DFT results

Measurements on Gd (P63/mmc) find an ordered moment of 6.44 μB (single crystal, for Gd, local 4f moment by spin density integration, below saturation at unstated measurement temperature, excludes conduction electron polarization, polarized neutron diffraction). Calculations on hcp Gd (P63/mmc) with vdW-DF-cx yield a spin moment of Gd of 7.22 μB.
As measured, KAg2SbS3 (P-1) has a volume of 24.70 Å³/atom (293 K, diffraction). With HSE06+D3, we obtain for KAg2SbS3 (P-1) a volume of 23.4 Å³/atom.
With LDA, we obtain for chalcopyrite AgFeSe2 (I-42d) a formation energy of -0.03 eV/atom.
Experiment gives SmAlO3 (Pnma) a volume of 10.46 Å³/atom (diffraction). Calculations on orthorhombic SmAlO3 with r2SCANh yield a volume of 10.4 Å³/atom.